Computed values

crystal & symmetry & case & theory & remark & calculated bandgap energy [eV] & experiment \\
\hline
C4O2N10 & P2_1/c & - & HSE & - & 3.66 & - \\
ZnSbO2Cl & P2_1/m & - & HSE & - & 3.90 & - \\
YLiGe & P-62m & - & r²SCAN+rVV10 & - & 0.00 & - \\
rocksaline MoMgN2 & - & - & an optimally tuned hybrid with spin-orbit coupling & - & 1.14 & - \\
ZnHg7Cs16I8Br24 & Cm & - & HSEsol & - & 3.60 & - \\
anatase-type zirconium dioxide & - & - & HSE & - & 5.55 & ZrO2 (P21/c): band gap = 5.5 eV \\
scandium oxybromide & Pmmn & - & HSE & - & 4.81 & - \\
Sr3PbZr4As8O32 & C2/m & spin polarization neglected & r²SCANh & - & 5.22 & - \\
IrYGe & Pnma & - & HSE & - & 0.00 & - \\
Fe5CoGa2 & Pbam & - & r²SCAN & - & 0.00 & - \\
InScTe3 & Fddd & - & r²SCAN & - & 0.00 & - \\
perovskite CaZrS3 & Pnma & - & DD-r²SCANH with spin-orbit coupling & - & 2.17 & - \\
In4Pt4Y & P6_3/mmc & - & r²SCAN & - & 0.00 & - \\
Co2SrO4 & Pmmn & - & HSE & - & 4.02 & - \\
AlLa3O & Pm-3m & - & r²SCAN+rVV10 & - & 0.00 & - \\
SnCd2SiAs4 & I-4 & - & G0W0 with spin-orbit coupling & - & 0.83 & - \\
Mn15Ca8KSb16 & Cm & - & HSE & - & 0.00 & - \\
YCoAl2 & Cmcm & - & r²SCAN & - & 0.00 & - \\
Ce3Zr5O16 & C222 & - & HSE & - & 3.49 & - \\
gallium(III) telluride & Cc & - & DD-r²SCANH with spin-orbit coupling & - & 1.27 & Ga2Te3 (sphalerite, F-43m): band gap = 1.35 eV (298 K) \\
GaSiO3 & P-31m & - & HSE & - & 5.49 & - \\
CuTi2Si2 & C2/m & - & r²SCAN & - & 0.00 & - \\
GaAsSe3 & Cmc2_1 & - & G0W0 with spin-orbit coupling & - & 1.60 & - \\
orthorhombic lanthanum indate & - & - & TASK & - & 4.47 & - \\
Cu4Tm3Ge4 & Immm & - & r²SCAN & 4f levels left out & 0.00 & - \\
BiLaO2I2 & P4mm & - & HSE & - & 2.39 & - \\
BaAg2Te2 & Pnma & - & HSE & - & 1.48 & - \\
ScZn2SbO6 & R3 & - & HSE & - & 4.49 & - \\
Pt42Ti18F & C2/m & spin polarization neglected & r²SCAN & - & 0.00 & - \\
Hf3NaN4 & C2/m & - & r²SCAN & - & 0.00 & - \\
Sr4LiB3N6 & Im-3m & - & an optimally tuned hybrid with spin-orbit coupling & - & 3.98 & - \\
Ga2GeS & I-42d & start: r²SCAN & GW (G0W0 from r²SCAN) & - & 1.67 & - \\